DFT results

Q: What does DFT (LDA) give for monoclinic ordered Ga₀.₂₅Al₀.₇₅As (space group Cm) (remark: doubtful)?
A: The mean high-frequency relative permittivity is 10.33 and the direction-averaged n(0) is 3.214.
When Ga0.25Al0.75As (alloy, F-43m) is measured, the refractive index is 3.08 (film, at 1310 nm, m-line grating coupling).

Task: estimate the DFT-PBE result for In2AlP3 (space group P3m1) (+2% biaxial strain in the (11-20) plane, other dimensions held) (remark: doubtful).
Answer: mean high-frequency relative permittivity 10.67 and direction-averaged n(0) 3.267

Task: estimate the PBE+D3(BJ) result for InGa3SeS3 (space group P3m1) (-1% uniaxial strain along [0001]) (remark: doubtful).
Answer: mean high-frequency relative permittivity 7.127

Q: What does DFT-PBEsol give for trigonal ordered In₀.₅Al₀.₅N (space group P3m1) (biaxially strained by -2% in the (112̄0) plane) (remark: doubtful)?
A: The mean high-frequency relative permittivity is 6.142.

Task: estimate the DFT-PBEsol result for hexagonal TiO₂ (space group P6₂22).
Answer: mean high-frequency relative permittivity 3.663 and direction-averaged n(0) 1.914
Experiment gives TiO2 (anatase, I41/amd) a refractive index of 2.54 (at 550 nm, mean over crystal directions). Experiment gives TiO2 (rutile, P42/mnm) an electronic permittivity of 7.33 (low temperature).

Task: estimate the DFT-PBE result for tetragonal ZrS₂ (space group P4₂/nmc) (remark: doubtful).
Answer: mean high-frequency relative permittivity 14.12 and direction-averaged n(0) 3.758
As measured, ZrS2 (CdI2 type, P-3m1) has an electronic permittivity of 9.23 (in the basal plane, 298 K, infrared reflectance). As measured, ZrS2 (P-3m1) has a refractive index of 3.14 (at 589 nm, middle principal value).

Task: estimate the DFT-PBEsol result for Cs2AgInCl6 double perovskite (space group Fm-3m) (remark: doubtful).
Answer: mean high-frequency relative permittivity 3.993 and direction-averaged n(0) 1.998

Q: What does DFT-PBEsol give for WZ AlAs ((101̄0) plane strained biaxially by +3.6%, remaining dimensions unchanged) (remark: doubtful)?
A: The mean high-frequency relative permittivity is 10.12.
Measurements on unstrained AlAs (F-43m) find an electronic permittivity of 8.16.

Task: estimate the DFT-PBEsol result for AgCl (space group P63mc) (remark: doubtful).
Answer: mean high-frequency relative permittivity 4.173 and direction-averaged n(0) 2.043
In experiments on AgCl (Fm-3m), the electronic permittivity is 4 (table mostly at 300 K). In experiments on AgCl (phase not stated), the refractive index is 2.071 (at 589 nm, made by fusion).

Q: What does PBE+D3(BJ) give for monoclinic Al₄Te₂SeS (space group Pm) (remark: doubtful)?
A: The mean high-frequency relative permittivity is 7.552 and the direction-averaged n(0) is 2.748.

Task: estimate the DFT-PBEsol result for cubic NaI (space group Fm3̄m).
Answer: mean high-frequency relative permittivity 3.484, direction-averaged n(0) 1.867 and ne − no 0.000
In experiments on it, the electronic permittivity is 2.91 (NaCl type) and the refractive index is 1.73 (long-wavelength limit, n infinity).

Q: What does DFT (LDA) give for β-GaN (+1.5% strain applied along the [111] axis)?
A: The mean high-frequency relative permittivity is 6.249.
As measured, unstrained GaN (zinc blende, F-43m) has an electronic permittivity of 5.35 (single crystal, 300 K).

Q: What does DFT-PBEsol give for cubic SrCl₂ (Pbcn starting configuration)?
A: The mean high-frequency relative permittivity is 3.018, the direction-averaged n(0) is 1.737 and the ne − no is 0.000.
In the lab, it shows an electronic permittivity of 2.72 (fluorite, low temperature) and a refractive index of 1.65 (at 589 nm).

Q: What does DFT-PBE give for orthorhombic Ga₂AlPAs₂ (space group Imm2) (remark: doubtful)?
A: The mean high-frequency relative permittivity is 11.60 and the direction-averaged n(0) is 3.405.

Q: What does PBE+D3(BJ) give for tetragonal YBiO₂Te (space group I4mm) (+2.4% axial strain along [100] at fixed cross-section) (remark: doubtful)?
A: The mean high-frequency relative permittivity is 11.60.

Q: What does PBE+D3(BJ) give for AsTaBr8 (space group P2/m) (remark: doubtful)?
A: The mean high-frequency relative permittivity is 7.205 and the direction-averaged n(0) is 2.684.